| formula | symmetry | case | expt. | theory | remark | result |
|---|---|---|---|---|---|---|
| TeO3 | Fd-3m | - | TeO3 (R-3c): band gap 3.1 eV (reanalysis of a published diffuse reflectance spectrum) | HSE06 | - | calculated band gap 2.18 eV |
| monoclinic BeH₆Rb₂Sr | P2₁ | - | - | r2SCAN | - | volume 16.6 Å³/atom |
| Ag5SbPON | P21 | - | - | r2SCAN+rVV10 | - | density 7.98 g/cm³; energy above competing phases 245 meV/atom; cohesive energy 3.51 eV/atom; states at Fermi level 0.24 per eV per atom |
| orthorhombic Ge₂Nb | Cmcm | spin polarization neglected | - | r2SCAN | - | volume 16.8 Å³/atom |
| orthorhombic NdO₅Ru₂ | Pnma | - | - | r2SCAN | 4f moments left out; the magnetic order is undecided | largest atomic moment 0.30 μB; magnetisation 0.00 T; size of the spin polarisation at Fermi level 0.00 %; lead of parallel spins over the best other order -8 meV per magnetic atom |
| orthorhombic CoTe₂ | - | double counting: fixed, bands: r2scan, kelvin: 600 | - | r2SCAN+DMFT at 600 K with a fixed double counting | - | magnetic ions' share of the states at the poorer edge of the gap by DMFT, taken as 0 if there is no gap or a wide band sets it 0.00 % |
| monoclinic F₆ScY | P2₁/m | - | - | r2SCAN | - | energy of formation -4.34 eV/atom |
| NiN2O2F4 | Pnnm | - | - | spin-polarised G0W0@HSE06 | - | margin from the conduction edge up to the lowest empty d level by G0W0 from HSE06 4.39 eV |